First-principles data

| Crystal | Symmetry | System | Functional | Volume [Å³/atom] | measured |
|---|---|---|---|---|---|
| Gd2Ni2O5 | P4/mmm | - | r²SCAN+U | 11.5 | - |
| Sr2P | P-3m1 | - | r²SCAN+rVV10 | 42.5 | - |
| shandite-type In2Co3S2 | - | - | DFT (r2SCAN) | 15.9 | volume = 15.93 Å³/atom (diffraction) |
| ScAg2Au2 | I4/m | random mixed crystal | DFT (r2SCAN) | 17.7 | - |
| In2AgPSe2 | I-4m2 | - | r²SCAN+rVV10 | 26.9 | - |
| La0.125Y0.875VO4 | I41/amd | random alloy | DFT (r2SCAN) | 13.5 | - |
| Y7LaO12 | I212121 | - | DFT (r2SCAN) | 15.3 | - |
| Rh2LaB2C | I4/mmm | - | DFT (r2SCAN) | 13.0 | - |